Crystal & Symmetry & Case & measured & Functional & Remark & Result \\
\hline
cubic CaCo₃V₄O₁₂ & Im3̄ & - & - & BEEF-vdW & - & highest spin magnetic moment among all atomic sites 1.515 μB \\
Fe3Ge & Fm-3m & +1% biaxial strain in the (110) plane & - & MACE-MPA-0 (machine-learned potential) & - & elastic strain energy 2.454 meV/atom; mean in-plane stress (negative in compression) 3.206 GPa \\
MoRe2B4 & Immm & - & - & r2SCAN & - & calculated energy band gap 0.00 eV \\
YS & Fm-3m & on the lattice of LaS & unstrained YS (Fm-3m): Young's modulus 125.5 GPa (single crystal, isotropic average of ultrasonic single-crystal elastic constants), C11 250 GPa, C12 20 GPa; unstrained YS (NaCl type, Fm-3m): shear modulus 48.88 GPa (polycrystal) & HSE06 & - & density of states within about 0.2 eV of the Fermi energy 0.516 states/eV per atom; average band velocity magnitude at EF 7.982 10⁵ m/s; Hill shear modulus 24.36 GPa; Young's modulus (Voigt–Reuss–Hill average) 60.64 GPa; elastic tensor component C11 90.46 GPa; elastic tensor component C12 14.11 GPa \\
ZnTi2Te4 & C2/m & - & - & PBEsol & - & Debye temperature from elastic constants 230.3 K \\
rhombohedral MnCo₄Te₆ & R3̄ & -1% biaxial strain in the (0001) plane & - & PBEsol & not the ground state & total magnetic moment per atom 0.30 μB/atom \\
monoclinic Sr₂FeNbO₆ & C2/m & +1.2% uniaxial strain along [010] & - & r2SCAN+rVV10 & not the ground state & total magnetic moment per atom 0.50 μB/atom \\
tetragonal CuAgCrO₄ & I4̄ & - & - & vdW-DF2 & - & effective mass of electrons 0.75 m₀ \\